Calculated properties

## intermetallic Mn4CoAl5 in P4/mmm, #123
r2SCAN+rVV10 results
total magnetic moment per atom: 1.05 μB/atom

## Nb4V2C3 (niobium vanadium carbide), (10-10)-oriented slab, thickness ≈ 9 Å, indexed as {11-20} in the underlying hexagonal cell, Ta substituted for the outermost Nb
GGA-PBEsol results
total magnetic moment per atom: 0.06 μB/atom

## Co2PtNi8 in C2/m, (100) surface, 6.1 Å film
HSE06 hybrid DFT results
remark: doubtful: the cells may be in different spin or electronic states, so their differences needn't come from the stated change
total magnetic moment per atom: 1.08 μB/atom

## intermetallic IrCo(10-11) surface in R-3m, #166, slab thickness = 9.1 Å
HSE06 hybrid DFT results
remark: doubtful: the cells may be in different spin or electronic states, so their differences needn't come from the stated change
total magnetic moment per atom: 1.07 μB/atom

## intermetallic Nb2CrFe2Ru in C2/m, #12
r2SCAN meta-GGA results
remark: doubtful
total magnetic moment per atom: 0.44 μB/atom

## intermetallic Co3Pd, (0001)-oriented slab, roughly 8 Å in thickness, outermost Pd sites occupied by Ni
GGA-PBEsol results
total magnetic moment per atom: 1.43 μB/atom

## MoW2FeS4 in P-1
HSE06 hybrid DFT results
total magnetic moment per atom: 0.50 μB/atom

## Cs2TlMnCl6 (cesium thallium manganese chloride) in Fm-3m, #225, (110)-oriented surface, slab thickness = 11.2 Å
HSE06 hybrid DFT results
total magnetic moment per atom: 0.40 μB/atom

## Na2AuCoO4 (sodium gold cobalt oxide) in Amm2, #38, (010)-oriented surface, slab thickness = 5.4 Å
r2SCAN meta-GGA results
remark: not the ground state
total magnetic moment per atom: 0.25 μB/atom

## TiV2Se6 (titanium vanadium selenide) in C2/m, #12
DFT-LDA results
total magnetic moment per atom: 0.21 μB/atom

## Li2PbMnCl6 (lithium lead manganese chloride) in R-3, #148
BEEF-vdW results
total magnetic moment per atom: 0.50 μB/atom

## KGdPdO3 (potassium gadolinium palladium oxide) in C2/m, #12, (100)-oriented surface, slab thickness = 6.3 Å
r2SCAN meta-GGA results
total magnetic moment per atom: 1.17 μB/atom

## intermetallic LaNi3Zn2, (110)-oriented slab, ~12 Å thick, indexed on the ordered crystal's axes, outermost Ni replaced by Co
r2SCAN meta-GGA results
total magnetic moment per atom: 0.15 μB/atom

## Zr6Fe7 in R-3m, (10-11) surface, 12.7 Å film
GGA-PBEsol results
total magnetic moment per atom: 0.73 μB/atom

## GdNiO3 in Pnma
HISS results
total magnetic moment per atom: 1.60 μB/atom
experimental value: saturation moment per atom = 1.5 μB (powder, in a saturating field, 2 K, magnetization to 14 T)

## intermetallic ZrFeNi2Pd2 in Imm2, #44
r2SCAN-L results
total magnetic moment per atom: 0.58 μB/atom